DFT results

When tetragonal Cs₂InF₅ (No. 123) (+1.5% biaxial strain in the (001) plane) is calculated with HSE06, the computed energy band gap is 7.00 eV.
When orthorhombic AuHgGa₂ (No. 63) is calculated with r2SCAN+SOC, the computed energy band gap is 0.00 eV.
We ran DD-PBE0 on KB2AsO6 (R-3) (on the lattice of KB2SbO6) and found that its computed energy band gap is 6.45 eV.
We ran LDA on NiFe2Se4 (C2/m) (-1.5% biaxial strain in the (001) plane) and found that its computed energy band gap is 0.00 eV.
When tetragonal RbMnS₂ (No. 119) (on the lattice of RbMnSe2) is calculated with PBEsol, the computed energy band gap is 0.00 eV.
When orthorhombic Y₄PtAl₃ (No. 25) (-1.5% biaxial strain in the (010) plane) is calculated with r²SCAN, the computed energy band gap is 0.00 eV.
When cubic TaRu₇ (No. 225) is calculated with HSE06, the computed energy band gap is 0.00 eV.
When Ga2Bi2S5 (P-3m1) is calculated with LDA, the computed energy band gap is 0.00 eV.
We ran r²SCAN on tetragonal MgCdS₂ (No. 115) (on the lattice of MgCdSe2) and found that its computed energy band gap is 2.17 eV.
We ran HSE06 on tetragonal TiNbN (No. 129) and found that its computed energy band gap is 0.00 eV.
We ran evGW@r2SCAN on PbLaAgS2Se (Cmcm) and found that its computed energy band gap is 2.49 eV.
We ran N12 on monoclinic C₁₀H₆Tl₂F₄N₄ (No. 12) (at 3 GPa) and found that its computed energy band gap is 1.53 eV.
When trigonal Ga₅AlAs₄Sb₂ (No. 156) (-1.2% biaxial strain in the (0001) plane) is calculated with r²SCAN (remark: doubtful: the gap is so narrow that the bands may be crossed or inverted), the computed energy band gap is 0.08 eV.
We ran PBEsol on tetragonal Pt₄NiCu₃ (No. 123) (-1.5% uniaxial strain along [100]) and found that its computed energy band gap is 0.00 eV.
We ran PBEsol on tetragonal CoRhAu (No. 129) and found that its computed energy band gap is 0.00 eV.
When orthorhombic Mn₃Sn₂ (No. 62) (-0.75% biaxial strain in the (001) plane) is calculated with r²SCAN, the computed energy band gap is 0.00 eV.
We ran HSE06 on tetragonal Ag₄ZrTe₄ (No. 121) and found that its computed energy band gap is 2.20 eV.
When monoclinic C₆H₈P₂O₄ (No. 14) is calculated with M06-SX, the computed energy band gap is 3.20 eV.
We ran r²SCAN on rhombohedral Hf₅Sc₂N₃ (No. 166) (on the lattice of Hf5Tl2N3) and found that its computed energy band gap is 0.00 eV.
When monoclinic Au₂AgSn₆ (No. 12) is calculated with SCAN+rVV10, the computed energy band gap is 0.00 eV.
We ran HISS on trigonal Ga₄Al₄Se₇S (No. 156) (+1.5% biaxial strain in the (0001) plane) and found that its computed energy band gap is 2.00 eV.
Measurements on Bi2O3 (cubic) find a band gap of 2.9 eV (300 K, approximate). We ran WC on HP-bismuth oxide and found that its computed energy band gap is 1.58 eV.
When BTe3O3F15 (P63/m) (-3% biaxial strain in the (0001) plane) is calculated with HSE06+D3, the computed energy band gap is 6.53 eV.
Experimentally, RuSi (P213) has a band gap of 0.31 eV (activated resistivity). When tetragonal ruthenium monosilicide (No. 129) is calculated with HSE06, the computed energy band gap is 0.00 eV.
Experimentally, unstrained MgCu2SiS4 (orthorhombic, Pmn21) has a band gap of 3.2 eV. When MgCu2SiS4 (Pmn21) (-1% biaxial strain in the (001) plane) is calculated with HSE06, the computed energy band gap is 3.15 eV.
When tetragonal Cs₂MgSnSe₄ (No. 121) is calculated with r2SCAN-L, the computed energy band gap is 2.16 eV.
We ran HSE06+D3(BJ) on C16H6S6 (C2/c) (at 1 GPa) and found that its computed energy band gap is 2.02 eV.
We ran HSE06 on tetragonal Li₄UO₅ (No. 87) (+2.25% biaxial strain in the (001) plane) and found that its computed energy band gap is 4.14 eV.
We ran PBE0 on triclinic Sb₂S₇ (No. 2) and found that its computed energy band gap is 2.69 eV.
Measurements on unstrained Si (BC8, Ia-3) find a band gap of 0.03 eV (direct). We ran LDA on BC8 silicon (+1.5% uniaxial strain along [110]) and found that its computed energy band gap is 0.00 eV.
We ran PBEsol on hexagonal ZrWN₂ (No. 174) (-2% biaxial strain in the (0001) plane) and found that its computed energy band gap is 0.00 eV.
We ran HSE06 on cubic Cs₃SO₄H (No. 215) (+2% uniaxial strain along [111], other dimensions held) and found that its computed energy band gap is 3.88 eV.